Calculations on MgB12H9 (C2/m) with DFT-r2SCAN yield a modulus of rigidity of 30 GPa and a modulus of elasticity in tension of 73 GPa. With r2SCAN+U, we obtain for copper(II) oxide (CuO) (Pbcm, orthorhombic) a modulus of rigidity of 52 GPa and a modulus of elasticity in tension of 136 GPa. Experiment gives CuO (C2/c) a shear modulus of 47 GPa (polycrystal, measured elastic data extrapolated to full density) and a Young's modulus of 125 GPa (polycrystal, measured elastic data extrapolated to full density). Calculations on tainiolite (KLiMg$_2$Si$_4$O$_{10}$F$_2$) with r2SCAN+rVV10 yield a modulus of rigidity of 33.5 GPa and a modulus of elasticity in tension of 87.7 GPa. With DFT-r2SCAN, we obtain for NaOsO$_3$ (R$\bar{3}$, rhombohedral) a modulus of rigidity of 35 GPa and a modulus of elasticity in tension of 93 GPa. With DFT-r2SCAN, we obtain for LiMn$_4$Ru$_2$Pt$_4$Cu (P4/mmm, tetragonal) a modulus of rigidity of 76 GPa and a modulus of elasticity in tension of 198 GPa. Calculations on NiRuSbO$_6$ (Cmmm, orthorhombic) with r2SCAN+U yield a modulus of rigidity of 93 GPa and a modulus of elasticity in tension of 242 GPa. Calculations on LiScSi (F$\bar{4}$3m, cubic) with DFT-r2SCAN yield a modulus of rigidity of 32 GPa and a modulus of elasticity in tension of 82 GPa. Calculations on Co$_2$Te$_3$ (R$\bar{3}$, rhombohedral) with r2SCAN+rVV10 yield a modulus of rigidity of 44 GPa and a modulus of elasticity in tension of 110 GPa.